{"formula": "orthorhombic ordered Ga0.5Al0.5N", "sg": "Pmn2_1", "case": "(100) surface, 9.4 Å film", "xc": "GLLB-SC", "calculated E_gap [eV]": 4.59}
{"formula": "rhombohedral calcium cyanamide (CaCN2)", "sg": "R-3m", "case": "(11-20) surface, 5.6 Å film", "xc": "PBE0@PBE", "calculated E_gap [eV]": 4.19}
{"formula": "gallium arsenide (GaAs)", "case": "slab cut parallel to the (110) plane, about 10 Å thick", "xc": "HSE06@PBE", "calculated E_gap [eV]": 1.37}
{"formula": "orthorhombic BiSc2LaO6", "sg": "Pmm2", "xc": "DFT (LDA)", "calculated E_gap [eV]": 3.02}
{"formula": "monoclinic GaIn3Te2Se2", "sg": "C2", "case": "(100) surface, 8.1 Å film", "xc": "DFT-HSE06", "remark": "doubtful: the cells may differ in a second way, such as a distortion that only some of them made, so their differences needn't come from the stated change", "calculated E_gap [eV]": 0.94}
{"formula": "monoclinic ordered InTe0.5Se0.5", "sg": "C2/m", "case": "2D sheet, 2 layers", "xc": "HSE06@PBE", "calculated E_gap [eV]": 1.59}
{"formula": "monoclinic YLaC2I2", "sg": "Cm", "case": "2D sheet, 2 layers", "xc": "optB88-vdW", "calculated E_gap [eV]": 0.00}
{"formula": "cubic BiCoTi", "sg": "F-43m", "case": "(110) surface, 10.5 Å film", "xc": "LAK", "calculated E_gap [eV]": 0.38}
{"formula": "MgCd2O3", "sg": "Cm", "xc": "DFT-r2SCAN", "calculated E_gap [eV]": 0.69}
{"formula": "FeAlF5", "sg": "Immm", "case": "(100) surface, 5.4 Å film", "xc": "vdW-DF-C09", "remark": "doubtful: the gap is so narrow that the bands may be crossed or inverted", "calculated E_gap [eV]": 0.02}
{"formula": "CsI", "case": "(001) film, about 8 Å thick, with K for the outermost Cs", "xc": "HSE03", "calculated E_gap [eV]": 4.50}
{"formula": "rutile germanium dioxide", "case": "(100) surface, 13.3 Å film", "xc": "DFT (LDA)", "calculated E_gap [eV]": 1.72, "expt.": "bulk GeO2 (rutile, P42/mnm): optical gap = 5.35 eV (direct-allowed transition)"}
{"formula": "orthorhombic ordered Mg0.8Zn0.2O", "sg": "Immm", "xc": "HSE06@PBE", "calculated E_gap [eV]": 5.22}
{"formula": "rhombohedral CNH6F", "sg": "R3m", "case": "2D sheet, 2 layers", "xc": "r2SCAN+D3(BJ)", "calculated E_gap [eV]": 3.67}
{"formula": "cubic InAgK2Cl6", "sg": "Fm-3m", "xc": "HSE06@PBE", "calculated E_gap [eV]": 2.21}
{"formula": "monoclinic hafnium trisulfide (HfS3)", "sg": "P2_1/m", "case": "2D sheet, 2 layers", "xc": "PBE0@PBE", "calculated E_gap [eV]": 2.70, "expt.": "bulk HfS3 (ZrSe3 type, P21/m): optical gap = 2.8 eV (optical absorption)"}
{"formula": "rhombohedral GaInO3", "sg": "R-3", "xc": "DFT-PBEsol", "calculated E_gap [eV]": 1.67, "expt.": "GaInO3 (β-Ga2O3 type, C2/m): band gap = 3.3 eV (approximate)"}
{"formula": "trigonal ordered In0.5Al0.5P", "sg": "P3m1", "xc": "HSE06@PBE", "calculated E_gap [eV]": 2.31, "expt.": "In0.5Al0.5P (alloy, F-43m): smallest direct gap = 2.69 eV (film, 5 K)"}
{"formula": "rhombohedral PbGeCSi", "sg": "R3m", "case": "(11-20) surface, 3.8 Å film", "xc": "DFT-PBE", "calculated E_gap [eV]": 0.84}
{"formula": "MoSeTe", "sg": "P-3m1", "case": "sheet, 1 layer", "xc": "PBE+D3(BJ)", "calculated E_gap [eV]": 1.36}
{"formula": "titanium monosulfide (TiS)", "case": "slab cut parallel to the (11-20) plane, about 11 Å thick, with Te for the outermost S", "xc": "PW91", "calculated E_gap [eV]": 0.00}
{"formula": "monoclinic IrTi3Hf4Si8", "sg": "Pm", "xc": "r2SCAN+SOC", "calculated E_gap [eV]": 0.00}
{"formula": "ordered TaSe1.25S0.75", "case": "2D sheet", "xc": "DFT-PBEsol", "calculated E_gap [eV]": 0.00}
{"formula": "Ca2SbCl", "sg": "P3m1", "case": "(11-20) surface, 11.4 Å film", "xc": "DFT-PBEsol", "calculated E_gap [eV]": 1.23}